Calculated properties

HfCuRbN2 in P-4m2 was studied in GGA-PBE, where its volume equals 19 Å³/atom.

zinc-blende CdS was studied in GGA-PBEsol, where its longitudinal speed of sound in a polycrystal equals 4.196 km/s, its transverse speed of sound in a polycrystal equals 1.897 km/s and its elastic Debye temperature equals 218.3 K. In the lab, CdS (P63mc) shows a longitudinal speed of sound of 4.5 km/s (single crystal, 300 K, piezoelectrically active mode). In the lab, CdS (hexagonal, class 6mm, P63mc) shows a transverse speed of sound of 1800 m/s (piezoelectrically stiffened shear mode v4D). In the lab, CdS (wurtzite, P63mc) shows a Debye temperature of 215 K (calorimetric, low-temperature limit).

thortveitite-type V2Cd2O7(110) (d_slab = 11.1 Å) was studied in MACE-MPA-0 (machine-learned potential), where its surface energy equals 0.3 J/m2.

monoclinic HfO2(001) in P21/c (d_slab = 5.2 Å) was studied in HSE06@PBE, where its electron affinity equals 2.2 eV. When HfO2 (phase not stated) is measured, the electron affinity is 2.7 eV.

A Ba dopant on a Cs site (BaCs) in CdCsF3 in R-3m ((111) biaxial strain ε∥ = +3% (ordered-cell indexing), 1 of 8 sublattice sites) was studied in PET-OMat-S (machine-learned potential), where its substitution energy equals -2.4 eV.

A neutral Zn vacancy in MgZnO2 in C2/m (48-atom cell, from the pure elements) was studied in GGA-PBEsol, where its formation energy equals 4.4 eV.

RbKCs2S6(010) in Cm (d_slab = 11.4 Å) was studied in GGA-PBEsol, where its mean distance to the nearest neighbour equals 2.542 Å, its distance between the film's outermost nuclei equals 10.78 Å and its shortest distance between two atoms equals 2.057 Å.

defect stannite In2ZnSe4 was studied in GGA-PBEsol, where its formation energy equals -0.6 eV/atom.

The (0001) surface of β-Ge3N4 in P63/m (7.8 Å film) was studied in SevenNet-l3i5 (machine-learned potential), where its surface energy equals 2.0 J/m2.

Within SevenNet-0+D3(BJ) (machine-learned potential), a neutral Sb-on-In antisite (SbIn) in GaInSb2 in P3m1 (36-atom cell, chemical potentials of the pure elements) is found to have a formation energy of 0.7 eV.

hexagonal LaCl3(0001) (d_slab = 4.4 Å) was studied in r²SCAN, where its calculated smallest direct gap equals 5.267 eV. In the lab, bulk LaCl3 (P63/m) shows a band gap of 7.0 eV.

ThCr2Si2-type Pd2BaAs2 was studied in GGA-PBE, where its lattice constant a equals 4.523 Å and its lattice constant c equals 10.64 Å. In experiments on Pd2BaAs2 (I4/mmm), a = 4.486, c = 10.315 Å (high-temperature form, ThCr2Si2 type).